Simulation summary

| compound | symmetry | method | remark | result | experiment |
|---|---|---|---|---|---|
| AuF₆Mn | No. 139 | r2SCAN | - | density 4.57 g/cm^3; atomisation energy per atom 3.44 eV/atom | - |
| Be4O(SO4)3 | P-43m | PBE | - | formation energy per atom -1.85 eV/atom | - |
| ZnCo4O5 | I-4 | r²SCAN+U | - | density 5.33 g/cm^3 | - |
| FeGeHf | No. 189 | r2SCAN | - | average volume per atom 15.6 A^3/atom | - |
| SiTiW | No. 189 | r2SCAN | - | average volume per atom 15.0 A^3/atom | - |
| I₅Sn₂Tl | No. 140 | HSE06+D3 | - | magnetic moment per atom 0.00 Bohr magnetons per atom | - |
| As₄Mg₄Th | No. 164 | r²SCAN+rVV10 | - | density 4.59 g/cm^3; energy above the convex hull of competing phases 148 meV atom⁻¹; atomisation energy per atom 3.71 eV/atom; DOS at E_F 0.38 per eV per atom | - |
| La4MgMn4I | P4/m | PBE | - | density 5.91 g/cm^3; energy above the convex hull of competing phases 350 meV atom⁻¹; atomisation energy per atom 3.43 eV/atom; DOS at E_F 1.12 per eV per atom | - |
| alpha-CsPbI3 | Pm-3m | r²SCAN+rVV10 | - | average volume per atom 49.3 A^3/atom | CsPbI3 (Pnma): volume 44.39 Å³/atom (293 K, diffraction) |
| IrLiMgO₆Sc | No. 146 | r2SCAN | - | density 5.70 g/cm^3; energy above the convex hull of competing phases 58 meV atom⁻¹; atomisation energy per atom 5.30 eV/atom | - |
| Ba₃Cr₃N₈ | No. 35 | r2SCAN | - | average volume per atom 16.8 A^3/atom | - |
| DyI3 | R-3 | rev-vdW-DF2 | 4f moments left out | magnetic moment per atom 0.00 Bohr magnetons per atom | - |